Computed values

Q: What does vdW-DF-C09 give for HfWTiN3 in Imm2?
A: The density of states within about 0.2 eV of the Fermi level is 0.393 states/eV per atom.

Task: estimate the DFT-PBEsol result for cubic perovskite cesium strontium trifluoride.
Answer: volume 21 Å³ per atom

Q: What does rev-vdW-DF2 give for ordered Sn0.5Ge0.5Se in Pmc2_1?
A: The volume is 25 Å³ per atom.

Q: What does DFT-PBEsol give for LaTiGa4 in P6/mmm (using the SrTiGa4 cell parameters)?
A: The mean distance to the nearest neighbour is 2.654 Å and the mean distance from the La site to its 12 nearest neighbours is 3.345 Å.

Task: estimate the DFT-PBEsol result for W2CrAlN2 in P4mm (-1% (001) biaxial strain).
Answer: density of states within about 0.2 eV of the Fermi level 0.599 states/eV per atom, energy relative to the unstrained cell 2.859 meV/atom and mean in-plane stress, positive in tension -4.211 GPa

Q: What does DFT-r2SCAN give for RbAu in Pm-3m?
A: The calculated band gap is 0.7 eV.

Task: estimate the DFT-PBE result for Ag3CuIn8 in C222 (-3% (001) biaxial strain) (remark: doubtful).
Answer: density of states within about 0.4 eV of the Fermi level 0.341 states/eV per atom and energy relative to the unstrained cell 18.35 meV/atom

Task: estimate the DFT-HSE06 result for a free-standing 2D crystal of SnPtS4 (+3% uniaxial strain along the shortest lattice vector, other dimensions fixed).
Answer: calculated smallest direct gap 2.598 eV

Task: estimate the PET-OMat-S (machine-learned potential) result for Fe2PtPd2Ni3 in Pmm2.
Answer: bulk modulus 119 GPa

Q: What does DFT-PBE give for PtNi3GeSi3 in Pm (remark: doubtful: it includes the strain energy of another functional's geometry)?
A: The formation energy is -0.5 eV per atom.

Q: What does DFT (LDA) give for SbSeBr in Pnma?
A: The calculated smallest direct gap is 1.379 eV.

Q: What does RPBE give for Mo2VN3 in P-3m1 (at 1.5 GPa)?
A: The volume is 10 Å³ per atom.

Q: What does DFT-r2SCAN give for InAl2As2Sb in Imm2 (-3% [001] uniaxial strain, lateral dimensions fixed)?
A: The hole mass (harmonic mean over directions) is 0.196 m_e, the energy relative to the unstrained cell is 6.955 meV/atom and the uniaxial stress, positive in tension is -2.801 GPa.

Q: What does DFT-PBEsol give for Fe11Ni in P-6m2?
A: The largest spin moment on one atom is 0.946 μB.

Task: estimate the DFT-PBEsol result for CuRh2O4 in Fd-3m (under 9 GPa).
Answer: volume 10 Å³ per atom
When CuRh2O4 (I41/amd) at ambient pressure is measured, the volume is 10.76 Å³/atom (295 K, diffraction).

Q: What does optB86b-vdW give for ThAu2Ge2 in P4/nmm (remark: doubtful: it includes the strain energy of another functional's geometry)?
A: The formation energy is -0.5 eV per atom.

Q: What does PBE+U give for Gd2Ni8P in Amm2?
A: The magnetic moment is 1.2 μB per atom.

Task: estimate the DFT-r2SCAN result for Sr3Cr2WO9 in P6_3/mmc.
Answer: magnetic moment 0.0 μB per atom

Q: What does PBE+D3(BJ) give for Bi2S3 (bismuth sulphide) in Pnma (-1% [010] uniaxial strain)?
A: The hole mass (harmonic mean over directions) is 1.407 m_e, the energy relative to the unstrained cell is 0.629 meV/atom and the uniaxial stress, positive in tension is -0.760 GPa.

Task: estimate the DFT-PBEsol result for CrN in I4/mmm (+1% uniaxial strain along [001]).
Answer: magnetic moment 0.0 μB per atom

Task: estimate the B3LYP result for LaGe2TaO8 in I-4m2 (using the LaSi2TaO8 cell parameters).
Answer: calculated band gap 5.4 eV

Q: What does DFT (LDA) give for Lu2GaAlO6 in R3?
A: The volume is 11 Å³ per atom.

Q: What does PBE0@PBE give for alpha-cristobalite GeO2 in P41212?
A: The calculated band gap is 6.1 eV.
When GeO2 (rutile, P42/mnm) is measured, the band gap is 4.68 eV (10 K, optical absorption).

Task: estimate the DFT-HSE06 result for Ga2AlAs3 in P3m1.
Answer: calculated band gap 1.6 eV